With r2SCAN with independent particles and HSE06's gap, we obtain for aragonite CaCO3 (Pnma) (on the r2SCAN structure) an electronic permittivity of 2.77. In experiments on CaCO3 (R-3c), the electronic permittivity is 2.63 (in the basal plane, infrared reflectance).